- CuPt-ordered Ga2PAs: GW (G0W0 from PBE) computed band gap 1.53 eV [experiment: Ga2PAs (alloy, F-43m): band gap 2.0 eV (300 K)]